Simulation summary

According to EV93, monoclinic In2V2O7 (C2/m) has a max. atomic spin moment ms of 1.009 Bohr magnetons. According to DFT-HSE06, Ge4S6SeTe (R3m) has a calculated energy band gap of 0.00 eV. According to DFT-HSE06, La2AlSi (P21/m) has a D(E) averaged from about 0.2 eV below to about 0.2 eV above EF of 0.702 states/eV per atom. At the DFT-HSE06 level, a neutral Al vacancy (site 3 of 4) in Mo2CuAl9 (P312) (36-atom cell) shows a D(E) averaged from about 0.4 eV below to about 0.4 eV above EF of 0.422 states/eV per atom. According to DFT-PBEsol, orthorhombic ordered GaP0.2Sb0.8(100) surface (Imm2) (4.2 Å thin film) has a calculated energy band gap of 1.08 eV. At the HSE12s level, tetragonal Au2AgZn(110) surface (P4/mmm) (6.3 Å thin film) (remark: doubtful) shows a D(E) averaged from about 0.2 eV below to about 0.2 eV above EF of 0.225 states/eV per atom. According to HSE12, rhombohedral K4ZnSb2 (R-3m) has an electron effective mass m* of 0.24 mₑ. At the MACE-MPA-0 (machine-learned potential) level, rhombohedral V7Co6(10-11) surface (R-3m) (4.0 Å thin film) shows a surface energy of 2.70 J m-2. At the AK13 level, tetragonal ordered K0.5Rb0.5LiTe (P4mm) (remark: doubtful) shows an electron effective mass m* of 0.75 mₑ. According to r²SCAN-L, Ge substituting for Al in Fe6GaAl (P4/mmm) (1 in 4) has a D(E) averaged from about 0.4 eV below to about 0.4 eV above EF of 0.499 states/eV per atom, an electron spin polarization in an energy window around EF of -41.01 %, a total magnetization of the cell of 55.84 Bohr magnetons and a max. atomic spin moment ms of 2.432 Bohr magnetons. At the DFT-PBEsol level, tetragonal SrZn2Ge2(100) surface (P4/nmm) (4.3 Å thin film) shows a surface energy of 0.86 J m-2. According to DFT-PBEsol, Pt3Ni2Au (P4/mmm) has a bulk modulus K of 239 GPa. At the PET-MAD-S 1.6 (machine-learned potential) level, trigonal CuZnAs (P-3m1) shows an elastic stiffness c44 of 11.52 GPa, a Poisson's ratio (Hill) of 0.384, a longitudinal sound speed in the polycrystalline material of 4.178 km/s, an isotropic aggregate VS of 1.816 km/s and an elastic Debye temperature θD of 237.6 K. At the DFT-HSE06 level, orthorhombic Ca3Mg3Ni4O12 (Cmmm) shows a max. atomic spin moment ms of 0.845 Bohr magnetons. According to DFT-PBEsol, a neutral vacancy on the tellurium sublattice (6-fold site) in orthorhombic BaCaMgTe3 (Cmcm) (36-atom supercell, referenced to the pure elements) has a defect formation energy of 3.21 eV. At the DFT-PBEsol level, monoclinic Ca2Pd3Sb2 (C2/m) shows a bulk modulus K of 82 GPa. At the DFT (LDA) level, wurtz-stannite MgCu2SiS4 shows a calculated largest eigenvalue gap in the neighborhood of the Fermi level of 1.634 eV and a calculated electronic gap between occupied and empty levels of 1.634 eV. Measurements on it find a band gap of 3.2 eV (orthorhombic). According to DFT-HSE06, a neutral vacancy on the indium sublattice (site 1 of 2) in trigonal Sr9In3O2 (P-3m1) (28-atom supercell, referenced to the pure elements) (remark: doubtful: it includes the strain energy of another functional's geometry) has a defect formation energy of 1.78 eV. According to rVV10, a 2D form of monoclinic CaMnCl6 (C2) (2 ML) has a magnetic moment of 0.38 μ_B/atom. According to DFT-PBEsol, tin substituting for germanium in tetragonal Sc2V2Ge2N (I4/mmm) (site fraction 1/10) has a D(E) averaged from about 0.4 eV below to about 0.4 eV above EF of 0.762 states/eV per atom. According to DFT-PBEsol, orthorhombic TaMn2B4(010) surface (Immm) (7.8 Å thin film) has a D(E) averaged from about 0.2 eV below to about 0.2 eV above EF of 0.497 states/eV per atom, an electron spin polarization in an energy window around EF of -7.23 % and a max. atomic spin moment ms of 2.377 Bohr magnetons. At the DFT-PBEsol level, orthorhombic HfWO4(100) surface (Cmmm) (13.5 Å thin film) shows a surface energy of 0.93 J m-2. At the DFT-PBEsol level, monoclinic PtNi2Ag3O6(010) surface (C2/m) (4.5 Å thin film) shows a magnetic moment of 0.24 μ_B/atom. At the DFT-PBEsol level, Pd substituting for Al in Fe3Al (Fm-3m) (1 in 8) shows a substitution energy of 1.51 eV. According to DFT-r2SCAN, rhombohedral W7Cr6(10-11) surface (R-3m) (12.4 Å thin film) has a surface energy of 3.47 J m-2. According to r²SCAN+rVV10, aluminum substituting for bismuth in skippenite (Bi2Se2Te) (site fraction 1/14) has a calculated largest eigenvalue gap in the neighborhood of the Fermi level of 1.160 eV and a calculated electronic gap between occupied and empty levels of 1.160 eV. As measured, undoped Bi2Se2Te (alloy, R-3m) has a band gap of 0.25 eV (ARPES at 10-80 K). At the BLYP level, lanthanum substituting for barium in cubic Ba2WInO6 (Fm-3m) (site fraction 1/8) (remark: doubtful: the average over energy may be far from the value at the Fermi level itself, and can even change the other way) shows a D(E) averaged from about 0.4 eV below to about 0.4 eV above EF of 0.597 states/eV per atom. At the SCAN level, monoclinic H4MnS2Cl2 (C2/m) shows a magnetic moment of 0.56 μ_B/atom. At the HSE06+D3(BJ) level, chlorine substituting for iodine in orthorhombic ZrIBr2 (Amm2) (site fraction 1/8) shows a calculated largest eigenvalue gap in the neighborhood of the Fermi level of 0.923 eV and a calculated electronic gap between occupied and empty levels of 0.771 eV. According to DFT-r2SCAN, monoclinic Sc6Zn6SnSi2 (C2/m) has a 589 nm reflectivity of 49.46 %, an index of refraction n for 589 nm light of 3.102, a k (589 nm) of 2.780, an index of refraction n for 193 nm light of 1.264 and a k (193 nm) of 2.280. At the PET-MAD-S 1.6 (machine-learned potential) level, the (10-11) surface of WPd4 (R-3m) (4.8 Å film) shows a surface energy of 1.92 J m-2. At the DFT-PBEsol level, hafnium substituting for zirconium in tetragonal Zr2AuGe2 (P4/mbm) (site fraction 1/12) shows a substitution energy of 0.41 eV.